DFT results

Compound & Symmetry & System & Theory & Remark & Result & expt. \\
\hline
rock-salt HgSe & Fm-3m & - & rSCAN & - & calculated bandgap 0.00 eV & HgSe (F-43m): band gap = 0.0 eV (zero-gap material) \\
Sc$_{4}$In$_{2}$GaN$_{7}$ & I4mm & uniaxial strain ε = +2.4% along [001] & r²SCAN & - & cell volume per atom 11.7 Å³/atom & - \\
SrPbH$_{6}$ & R$\bar{3}$ & - & LDA & doubtful & lowest Γ-point phonon frequency excluding acoustic modes (imaginary reported as negative) 96.22 cm⁻¹ & - \\
MnRuBr$_{6}$ & C2/m & fixed CuRuBr$_{6}$ cell & PBEsol+DMFT & - & calculated bandgap 0.30 eV & - \\
Sr$_{2}$MnGa$_{2}$O$_{6}$ & R$\bar{3}$m & external pressure of 5 GPa & GGA-PBEsol & - & cell volume per atom 13.3 Å³/atom & - \\
AgGaP$_{2}$Se$_{6}$ & P$\bar{3}$1c & -0.5% biaxial strain parallel to (0001) & CHGNet 0.3.0+D3(BJ) (machine-learned potential) & - & cell volume per atom 21.7 Å³/atom & unstrained AgGaP2Se6 (P-31c): volume = 23.44 Å³/atom (diffraction) \\
Cs$_{2}$TiWN$_{4}$ & I$\bar{4}$ & - & WC & - & electron effective mass 0.44 m0 & - \\
V2CrRh5 & Cm & - & GGA-PBEsol & - & cell volume per atom 13.0 Å³/atom & - \\
C$_{6}$H$_{22}$Br$_{4}$N$_{2}$Sn & P$\bar{1}$ & external pressure of 4 GPa & HSE06+D3(BJ) & - & electron effective mass 1.02 m0 & - \\
Zn$_{3}$Y$_{2}$O$_{6}$ & R3m & - & MACE-MPA-0 (machine-learned potential) & - & ΔE$_{f}$ -2.39 eV atom⁻¹ & - \\
ordered HgSe$_{0.5}$Te$_{0.5}$ & R3m & - & OFR2 & - & cell volume per atom 31.9 Å³/atom & - \\
Eu$_{2}$AgAuAs$_{2}$ & P$\bar{6}$m2 & - & r²SCAN & - & cell volume per atom 23.5 Å³/atom & - \\